DFT results

We ran r²SCAN on InTi4C2S [P-6m2] and found that its formation energy is -1.15 eV per atom.
We ran PET-MAD-S 1.6 (machine-learned potential) on ThCr2Si2-type Ni2LaAs2 ((001) biaxial strain, ε = -0.75%) and found that its volume is 17.3 Å³ per atom.
When anatase TiO2 [I41/amd] (-2% biaxial strain in the (100) plane) is calculated with HSE06+BSE, the binding energy of the lowest direct exciton is 0.340 eV, the energy of the lowest bright exciton is 3.655 eV and the refractive index at 589 nm with excitons is 2.551. As measured, TiO2 (I41/amd) has an exciton binding of 0.18 eV (for the direct exciton, relative to the direct gap, at 20 K, by photoemission and ellipsometry, on an n-doped single crystal). As measured, unstrained TiO2 (anatase, I41/amd) has a refractive index of 2.55 (visible).
When Mg3Hg2S3Te2 [R3m] is calculated with HSE06, the calculated smallest direct gap is 0.327 eV and the hole mass (harmonic mean over directions) is 0.266 m_e.
When InAl3P2As2 [Pmm2] is calculated with PET-OMat-S (machine-learned potential), the mean lattice thermal conductivity at 300 K is 22.43 W/(m K) and the mean lattice thermal conductivity at 300 K with a single isotope of each element is 22.46 W/(m K).
We ran HSE06 on Ag2PbSe2 [P-3m1] (remark: without LO-TO splitting) and found that its highest zone-center phonon is 158 cm⁻¹.
We ran PBEsol on CuCa2Si [Fm-3m] and found that its volume is 21.6 Å³ per atom.
We ran r²SCAN on K2TlGaSe6 [Cm] and found that its volume is 29.6 Å³ per atom.
When Li2HfCl6 (lithium hafnium chloride) [R-3] is calculated with rVV10, the hole mass (harmonic mean over directions) is 1.186 m_e, the shear modulus (Hill average) is 10.84 GPa, the Young's modulus (Hill average) is 27.49 GPa, the elastic constant C11 is 49.42 GPa and the elastic constant C12 is 15.72 GPa.
When NaBaSeF [P4/nmm] is calculated with PBEsol, the calculated band gap is 2.78 eV.
We ran BLYP on Al2Ta [Cmmm] and found that its density of states within about 0.2 eV of the Fermi level is 0.453 states/eV per atom.
We ran HSE06 on In2CoZr6 [P-62m] and found that its elastic constant C33 is 181.4 GPa, its elastic constant C44 is 56.62 GPa, its Poisson's ratio (Hill average) is 0.287, its longitudinal speed of sound in a polycrystal is 4.974 km/s, its transverse speed of sound in a polycrystal is 2.716 km/s and its elastic Debye temperature is 324.6 K.
When 8H-zinc sulfide [P63mc] ((10-10) biaxial strain, ε = -1.2%) is calculated with LDA, the calculated smallest direct gap is 1.878 eV. Experimentally, unstrained ZnS (8H, P63mc) has a band gap of 3.83 eV.
When AgAu2Cu2 [C2/c] ((001) biaxial strain, ε = -0.75%) is calculated with EAM (force field), the energy relative to the unstrained cell is 1.188 meV/atom and the mean in-plane stress, positive in tension is -1.698 GPa.
When Ga2BaS2Se2 [Cccm] (in the unit cell of BaAl2S2Se2) is calculated with LDA, the calculated smallest direct gap is 2.131 eV.
When Cu2CoBr4 [I-42m] is calculated with HSE06, the calculated band gap is 2.78 eV.